crystal; space group; system; method; remark; result; observed
Li2ZnSiS4; I-42m; -; PBEsol; -; "elastic constant C13 34.89 GPa; elastic constant C33 68.48 GPa; elastic constant C44 19.88 GPa; Poisson's ratio (Hill average) 0.315; longitudinal speed of sound in a polycrystal 5.512 km/s; transverse speed of sound in a polycrystal 2.863 km/s"; -
Al6NbTi; Cmmm, No. 65; -; LAK; -; density of states within about 0.2 eV of the Fermi level 0.288 states/eV per atom; -
Ag3BiInSn; R3, No. 146; -; HSE06; -; formation energy 0.1 eV per atom; -
AlB2Ga2N5; Cm, No. 8; -; r2SCAN+D3(BJ); doubtful; hole mass (harmonic mean over directions) 0.811 m_e; -
CNSi2Zr4; P-3m1, No. 164; biaxially strained by -2.25% in the (0001) plane; r2SCAN; -; strain normal to the (0001) plane 1.927 %; -
ordered Cs0.5Rb0.5I; P4/mmm, No. 123; -; HSE06+BSE; -; refractive index at 589 nm with excitons 2.023; -
IrMoO6Ru; P3m1, No. 156; biaxially strained by -1% in the (0001) plane; r2SCAN; -; net magnetic moment 0.2 μB per atom; -
AlIrMo3Nb3; R3, No. 146; -; BEEF-vdW; -; volume 16 Å³ per atom; -
Cu4FeS4; I-42m, No. 121; uniaxial [001] strain of +1%; r2SCAN; -; "lattice constant a 5.314 Å; lattice constant c 10.63 Å; density 4.847 g/cm³; mean distance to the nearest neighbour 2.293 Å; shortest distance from S to its first shell of neighbours 2.286 Å; longest distance from S to its first shell of neighbours 2.303 Å"; -
CuGa2LiS4; I-4, No. 82; -; r2SCAN+rVV10; -; volume 19 Å³ per atom; -
ordered MgLaAgSi1.5Ge0.5; C2, No. 5; -; SevenNet-0 (machine-learned potential); -; formation energy -0.6 eV per atom; -
Ti2MoAlC2; P3m1; -; r2SCAN; -; formation energy -0.7 eV per atom; -
Al8Cu3Ni; Pm-3m, No. 221; -; r2SCAN; -; volume 16 Å³ per atom; -
chalcopyrite ZnGeP2; I-42d; -; r2SCAN; without LO-TO splitting; highest zone-center phonon frequency 394 cm⁻¹; highest zone-centre phonon = 399 cm⁻¹ (optical phonon spectroscopy)
ZnSiN2 (zinc silicon nitride); R3m, No. 160; 10 GPa; PBE0; -; theoretical band gap 2.9 eV; -
NaLiRaSnSe4; I-4; -; r2SCAN; -; static dielectric constant 10; -
CuPd2Sc; I4/mmm, No. 139; -; r2SCAN; -; "density of states within about 0.2 eV of the Fermi level 0.301 states/eV per atom; mean Fermi velocity 6.848 10⁵ m/s; Drude plasma energy (mean over directions) 5.117 eV; Drude plasma energy (in the basal plane) 4.520 eV; resistivity times mean free path, ρλ (mean over directions) 13.75 10⁻¹⁶ Ω m²; resistivity times mean free path, ρλ (in the basal plane) 17.54 10⁻¹⁶ Ω m²"; -
KCuTe; Cmcm; -; WC; -; theoretical band gap 1.7 eV; -
Rb5AgSOTe; P4mm; -; mBEEF; -; volume 41 Å³ per atom; -
MgTa2O6 (magnesium tantalate); C2/m, No. 12; -; PBEsol; -; "lowest optical phonon at the zone centre (negative if imaginary) -93.90 cm⁻¹; mean electronic relative permittivity 4.162; long-wavelength refractive index (mean over directions) 2.040"; MgTa2O6 (P42/mnm): refractive index = 2.18 (along c, direct focusing in a polarizing microscope)
B1 silver chloride; -; -; PBEsol; -; bulk modulus 57 GPa; bulk modulus = 43.9 GPa
Bi2Se3 (bismuth selenide); C2/m, No. 12; -; r2SCAN+D3(BJ); -; "lattice constant a 7.175 Å; lattice constant b 4.142 Å; lattice constant c 10.06 Å; density 7.492 g/cm³; mean distance to the nearest neighbour 2.895 Å; mean distance from Bi to its 6 nearest neighbours 2.962 Å"; Bi2Se3 (R-3m): density = 7.27 g/cm³ (solid at its melting point)
InGa2PSb2; P3m1; on the lattice of InGa2PAs2; r2SCAN; -; "mean distance to the nearest neighbour 2.426 Å; mean distance from the Sb site to its 4 nearest neighbours 2.564 Å"; -
Sc3Ru2In3; P-62m; -; PBEsol; -; volume 19 Å³ per atom; -
ordered Cd0.75Zn0.25S0.75Te0.25; Pm, No. 6; -; rMS-RPBEl; -; volume 27 Å³ per atom; -
B1 aluminum nitride; -; uniaxial [111] strain of +1.6%; r2SCAN; -; "lattice constant a 4.053 Å; density 4.090 g/cm³; mean distance to the nearest neighbour 2.027 Å; shortest distance from Al to its first shell of neighbours 2.027 Å; longest distance from Al to its first shell of neighbours 2.027 Å; mean transverse strain -0.088 %"; "unstrained AlN (Fm-3m): a = 4.045 Å (powder); unstrained AlN (P63mc): density = 3.255 g/cm³ (ceramic, 98-99.8% purity)"
In3GaBi4; P-4m2; -; r2SCAN+SOC; -; formation energy 0.0 eV per atom; -
Au3Pt2Y; Imm2, No. 44; -; r2SCAN; -; "lattice constant a 5.385 Å; lattice constant b 5.459 Å; lattice constant c 7.581 Å; density 15.95 g/cm³; mean distance to the nearest neighbour 2.829 Å"; -
AgCuPt; I4mm, No. 107; -; EAM (force field); doubtful: it relaxed to a cell whose proportions differ from the given one's by over 8%; volume 14 Å³ per atom; -
AlFLi2O2; P-3m1, No. 164; -; r2SCAN; doubtful; hole mass (harmonic mean over directions) 1.186 m_e; -
Ir2ScZr; P4/mmm, No. 123; -; r2SCAN; -; volume 17 Å³ per atom; -
chalcopyrite CuInSe2; I-42d; +1.6% uniaxial strain along [110], other dimensions held; PET-MAD-S 1.6 (machine-learned potential); -; "energy relative to the unstrained cell 1.804 meV/atom; uniaxial stress, positive in tension 1.441 GPa"; -